tetragonal Ag2CdSnS4 (I-42m) | PET-MAD-S 1.6+D3(BJ) (machine-learned potential) | lowest optical phonon at the zone centre (negative if imaginary): 31.29 cm⁻¹
monoclinic ScSb2Se2S2Br (C2/m), uniaxial strain ε = +2% along [010] | optB88-vdW | theoretical smallest direct gap: 1.295 eV
orthorhombic InGaTe3 (Cmc2_1) | r2SCAN+rVV10 | energy of formation: -0.4 eV/atom
rhombohedral ScTaO2 (R3m) | r2SCAN meta-GGA | resistivity times mean free path, ρλ (in the basal plane): 18.95 10⁻¹⁶ Ω m² | resistivity times mean free path, ρλ (along c): 84.33 10⁻¹⁶ Ω m²
tetragonal RhPt2Mg3 (P4/mmm) | GGA-PBEsol (remark: without LO-TO splitting) | top optical phonon: 338 cm-1
tetragonal Sc2HfAg (P4/mmm) | MS2 (remark: doubtful) | density of states within about 0.2 eV of the Fermi level: 1.067 states/eV per atom | mean Fermi velocity: 2.708 10⁵ m/s
tetragonal Li2TlPO4 (I-42m) | GGA-PBEsol | lowest optical phonon at the zone centre (negative if imaginary): 67.45 cm⁻¹ | mean electronic relative permittivity: 3.747 | long-wavelength refractive index (mean over directions): 1.936 | birefringence (extraordinary less ordinary index): -0.018
L21 NbCo2Al | TM | volume: 13 Å³/atom
tetragonal La3Zn2Si (P4/mmm) | r2SCAN meta-GGA | energy of formation: -0.4 eV/atom
TiHfNbC3 (Imm2) | GGA-PBEsol | phonon-limited resistivity at 300 K: 19 μΩ cm
tetragonal AgPt5 (P4/mmm) | optB88-vdW | energy of formation: 0.0 eV/atom
tetragonal ZnAgCu (I4mm) | DFT-LDA | density of states within about 0.2 eV of the Fermi level: 0.281 states/eV per atom | mean Fermi velocity: 11.14 10⁵ m/s
orthorhombic Ta5NbCd3Ag (Amm2) | PET-MAD-S 1.6 (machine-learned potential) | shear modulus (Hill average): 53.16 GPa | Young's modulus (Hill average): 140.5 GPa | highest zone-centre vibration of the computed cell: 216.4 cm⁻¹ | energy of mixing from Ta6Cd3Ag and Nb6Cd3Ag in the Amm2 structure: 1.735 meV/atom | Poisson's ratio (Hill average): 0.321 | longitudinal speed of sound in a polycrystal: 3.959 km/s
trigonal TlCdRhF6 (P312) | HSE06 hybrid DFT | density: 5.275 g/cm³ | mean distance to the nearest neighbour: 2.104 Å | lattice constant a: 5.697 Å | mean distance from the F site to its 2 nearest neighbours: 2.116 Å
AlGa5N6 (R3) | GGA-PBEsol | elastic constant C13: 94.05 GPa | elastic constant C33: 385.8 GPa | elastic constant C44: 93.99 GPa | Poisson's ratio (Hill average): 0.259 | Vickers hardness (empirical estimate): 16.56 GPa | longitudinal speed of sound in a polycrystal: 7.713 km/s
tetragonal Lu2ZrIn (P4/mmm) | HISS | volume: 26 Å³/atom
tetragonal CuAu2In (P4/mmm) | r2SCAN meta-GGA | density of states within about 0.2 eV of the Fermi level: 0.270 states/eV per atom | mean Fermi velocity: 12.11 10⁵ m/s | shear modulus (Hill average): 23.77 GPa | Young's modulus (Hill average): 67.14 GPa | elastic constant C11: 160.4 GPa | elastic constant C12: 93.09 GPa
Sr2RhAg (P4/mmm) | GGA-PBEsol | volume: 25 Å³/atom
orthorhombic Ta2FeCoNi4 (Cmmm) | r2SCAN meta-GGA (remark: without LO-TO splitting) | top optical phonon: 273 cm-1
hexagonal MgGeS2 (P6_3mc) | r2SCAN+rVV10 | volume: 23 Å³/atom
monoclinic Ga2Se2S (Cm), (100) in-plane biaxial strain of -4.5% | PET-OMAD-S+D3(BJ) (machine-learned potential) | volume: 20 Å³/atom
cubic Y3InN (Pm-3m) | AM05 (remark: without LO-TO splitting) | top optical phonon: 414 cm-1
tetragonal Ti2AgCu (P4mm) | PET-MAD-S 1.6 (machine-learned potential) | lowest optical phonon at the zone centre (negative if imaginary): 145.6 cm⁻¹
orthorhombic Hf3SeS2 (Cmcm) | r2SCAN meta-GGA | mean distance from S to its 6 nearest neighbours: 2.633 Å
tetragonal WCu2Al (P4/mmm) | TM | density of states within about 0.2 eV of the Fermi level: 0.249 states/eV per atom | mean Fermi velocity: 6.866 10⁵ m/s
ZnSiN2 (R3m) | DFT-LDA | lowest optical phonon at the zone centre (negative if imaginary): 161.8 cm⁻¹
trigonal In2GaAlAs4 (P3m1) | HSE06 hybrid DFT | energy of formation: -0.4 eV/atom
AgInTe2 (P-4m2) | MS0 (remark: doubtful: the gap is so narrow that the bands may be crossed or inverted) | theoretical band gap: 0.0 eV; vs measured: AgInTe2 (I-42d): band gap = 0.96 eV
tetragonal Ti2NbSi2 (P4/mbm), uniaxial strain ε = -3% along [110] | HSE06 hybrid DFT (remark: without LO-TO splitting) | top optical phonon: 508 cm-1
rhombohedral CsRbSn2Br6 (R32) | GGA-PBEsol (remark: doubtful) | mean electronic relative permittivity: 6.476 | long-wavelength refractive index (mean over directions): 2.545
monoclinic InAlPAs (Cm) | GGA-PBEsol | theoretical smallest direct gap: 1.042 eV
Mo2SSe2Te (Pm), +1% biaxial strain in the (001) plane | SevenNet-l3i5+D3(BJ) (machine-learned potential) | volume: 21 Å³/atom